Computed values

| crystal | space group | case | method | remark | result | measured |
|---|---|---|---|---|---|---|
| Mo₃Ta₂NbC₆ | P3̄m1 | - | LDA | doubtful: it includes the strain energy of another functional's geometry | formation energy -0.28 eV/atom | - |
| full-Heusler MnFe₂Si | - | uniaxially strained by -1.5% along [001] | AM05 | - | V/N 10.5 A^3/atom | unstrained MnFe2Si (Fm-3m): volume 10.92 Å³/atom (diffraction) |
| La₂LuSnN | P4/mmm | - | PET-OMAD-S (machine-learned potential) | - | VRH shear modulus G 23.22 GPa; E_VRH 62.89 GPa; C11 130.3 GPa; C12 24.85 GPa; C13 47.57 GPa; C33 152.8 GPa | - |
| Pb₇Si₃C₄ | R3m | - | rev-vdW-DF2 | - | calculated band gap 0.00 eV | - |
| PdCuBiO | P4/nmm | - | MACE-MPA-0 (machine-learned potential) | - | V/N 19.7 A^3/atom | - |
| Hf₄SnPbAs₆ | I4̄2m | (100) biaxial strain, ε = +1.6% | r²SCAN | - | lowest zone-centre optic mode frequency (negative when imaginary) -30.29 cm⁻¹ | - |
| NaB₂NbO₆ | R3̄ | - | evGW0@r2SCAN | - | calculated band gap 5.81 eV | - |
| In5GaAs6 | P-4m2 | - | GGA-PBEsol | without LO-TO splitting | top zone-centre optical mode 241 cm⁻¹ | - |
| Al4P3Sb | I-42m | - | r²SCAN | - | V/N 22.4 A^3/atom | - |
| Ca6MgCd3InGa | I4mm | - | N12 | - | V/N 27.1 A^3/atom | - |
| LuAsO4 | I41/a | - | mBEEF | - | V/N 11.3 A^3/atom | LuAsO4 (I41/amd): volume 12.53 Å³/atom (diffraction) |
| Ti₂AlN | R3̄m | - | HSE | - | V/N 13.0 A^3/atom | - |
| TaRu | Pmmn | on the lattice of MoRu | GGA-PBEsol | - | density of states N(E) averaged over approximately E_F ± 0.2 eV 1.166 states/eV per atom; mean Fermi speed 3.815 10⁵ m/s | - |
| La₂RhAu | R3m | - | GGA-PBEsol | - | θ_D from the mean sound velocity 169.9 K | - |
| EuIr₃B₂ | P6/mmm | - | HSE | - | calculated band gap 0.00 eV | - |
| InSc₃Ag₂ | P4/mmm | - | HSE | - | bulk elastic modulus 80 GPa | - |
| Li₄NCl | R3̄m | (0001) biaxial strain, ε = +0.5% | PET-OMat-S (machine-learned potential) | - | energy relative to the unstrained structure 0.217 meV/atom; average in-plane stress (tensile positive) 0.538 GPa | - |
| TiTa₃ | P4/nmm | - | PET-MAD-S 1.6 (machine-learned potential) | - | formation energy 0.03 eV/atom | - |
| ZrAuZnSn | Pmmm | - | LDA+SOC | doubtful: it includes the strain energy of another functional's geometry | formation energy -0.45 eV/atom | - |
| NaAgS | F4̄3m | - | r²SCAN | - | V/N 20.5 A^3/atom | - |
| SrLu₂Se₄ | Fd3̄m | - | r²SCAN | - | length of lattice vector a 12.01 angstrom; ρ 5.772 g/cc; nearest-neighbor distance averaged over all atoms 2.844 angstrom | SrLu2Se4 (CaFe2O4 type, Pnma): density 6.74 g/cm³ (X-ray density) |
| ZrNbSi | Ima2 | same cell size and shape as ZrWSi | GGA-PBEsol | - | bulk resistivity at room temperature 25.4 μΩ·cm | - |
| In₅Ga₂Sb₃As₄ | R3m | - | GGA-PBEsol | - | V/N 29.3 A^3/atom | - |
| RbLi2BiBr3Cl3 | P1 | - | r2SCAN+D4 | doubtful | hole effective mass m_h* harmonically averaged over directions 2.952 mₑ | - |